Computed values

r2SCAN+rVV10 predicts that BaBi$_{2}$O$_{4}$ in #166 has a hole effective mass (harmonic mean over directions) of 1.093 m₀.

r2SCAN meta-GGA gives ordered Mg$_{0.5}$Zn$_{0.5}$PbSe$_{2}$ in #111 a CBM effective mass of 0.30 m₀.

MACE-MPA-0+D3(BJ) (machine-learned potential) predicts that CdI2-type S$_{2}$Si in #164 ((0001)-plane biaxial strain: -1.5%) (remark: without LO-TO splitting) has a highest-frequency Γ mode without LO–TO splitting of 504 cm⁻¹. Experiment gives unstrained S2Si (bulk chain structure of edge-sharing tetrahedra, Ibam) a highest zone-centre phonon of 630 cm⁻¹ (Raman).

DFT-LDA gives rock salt PY an atomic volume of 22 A^3/atom. When it is measured, the volume is 22.57 Å³/atom (diffraction).

r2SCAN+D3(BJ)-ATM+SOC predicts that TiTeHBr in R3m has an atomic volume of 19 A^3/atom.

DD-r2SCANH predicts that spinel GeMg$_{2}$O$_{4}$ (uniaxial strain ε = +1.2% along [001]) has a computed lowest direct bandgap of 6.774 eV. Measurements on GeMg2O4 (spinel, Fd-3m) find an optical gap of 5.1 eV (film, spectroscopic ellipsometry).

r2SCAN meta-GGA predicts that Ba$_{3}$OS$_{4}$Si in #160 (at the lattice parameters of Ba$_{3}$GeS$_{4}$O) has a computed energy band gap of 3.3 eV.

PBEsol on HSE06 bands with spin–orbit coupling gives AuBa$_{2}$P in #166 a one-third of the trace of the electron mobility tensor at room temperature of 134.1 cm²/Vs, a mobility of electrons within the basal plane at room temperature of 127.9 cm²/Vs and an electron mobility parallel to c at room temperature of 146.5 cm²/Vs.

PET-OMat-S (machine-learned potential) gives N$_{2}$NbZr in #51 a formation energy per atom of -1.4 eV atom⁻¹.

rVV10 predicts that PdTe$_{5}$ in #65 (at a pressure of 1.5 GPa) has an atomic volume of 30 A^3/atom.

MEAM (force field) predicts that AuCd-type MoPt (uniaxial strain ε = +0.5% along [001]) has a strain-induced change in total energy of 0.297 meV atom⁻¹ and a longitudinal stress in uniaxial tension (+) or compression (−) of 1.274 GPa.

MACE-MPA-0+D3(BJ) (machine-learned potential) gives ordered Sc$_{2}$S$_{2}$Te$_{0.5}$Se$_{0.5}$ in #44 an atomic volume of 31 A^3/atom.

GGA-PBEsol predicts that LiNaRaSe$_{4}$Sn in #82 (uniaxial strain ε = +1.2% along [001]) has an atomic volume of 29 A^3/atom.

PBEsol+DMFT gives CNNb$_{2}$Ta$_{2}$ in #156 a maximum dynamically screened moment of a d shell in the paramagnetic state of 0.087 Bohr magnetons, a largest equal-time local magnetic moment of any d shell of 1.690 Bohr magnetons and a quasiparticle mass enhancement of 1.052.

PBEsol on HSE06 bands with spin–orbit coupling gives AlIrOsZr in #216 a one-third of the trace of the electron mobility tensor at room temperature of 150.6 cm²/Vs and an isotropically averaged hole mobility (T = 300 K) of 1562 cm²/Vs.

PBE0-1/3 predicts that antifluorite K2O in Fm-3m has a computed lowest direct bandgap of 5.049 eV.

AM05 predicts that ordered PbS$_{0.6}$Se$_{0.4}$ in #166 (remark: doubtful: it includes the strain energy of another functional's geometry) has a formation energy per atom of -0.5 eV atom⁻¹.

GGA-PBEsol predicts that PrAgO in P4/nmm has a formation energy per atom of -1.9 eV atom⁻¹.

GGA-PBEsol gives I$_{3}$Rb$_{2}$Tl in #71 (+1.5% biaxial strain in (001), no Poisson relaxation) a strain-induced change in total energy of 1.779 meV atom⁻¹ and an average of the two in-plane principal stresses (tension taken as positive) of 0.412 GPa.

GGA-PBEsol predicts that B$_{2}$MgO$_{4}$ in #15 has a frequency of the lowest Γ-point optical mode (negative values denote imaginary frequencies) of 222.1 cm⁻¹.

SG4 predicts that LiNi$_{2}$P$_{2}$ in #139 ((001)-plane biaxial strain: +4.5%) (remark: without LO-TO splitting) has a highest-frequency Γ mode without LO–TO splitting of 460 cm⁻¹.

GGA-PBEsol gives In$_{2}$Te$_{5}$ in #87 ((001)-plane biaxial strain: -3%) (remark: without LO-TO splitting) a highest-frequency Γ mode without LO–TO splitting of 189 cm⁻¹.

r2SCAN meta-GGA gives PdPtSi$_{2}$Zn in #5 a ρ of 8.767 g/cm^3, a ⟨d$_{NN}$⟩ of 2.458 angstrom, a Pt–neighbour distance averaged over the 9 closest atoms of 2.604 angstrom and a Pd–neighbour distance averaged over the 9 closest atoms of 2.620 angstrom.

r2SCAN meta-GGA gives AlBaOSr$_{2}$ in #123 a ρ of 4.034 g/cm^3, a ⟨d$_{NN}$⟩ of 2.829 angstrom, a lattice parameter a of 5.165 angstrom, a c-axis length of 5.486 angstrom and an Al-site bond length averaged over the 12 nearest neighbours of 3.729 angstrom.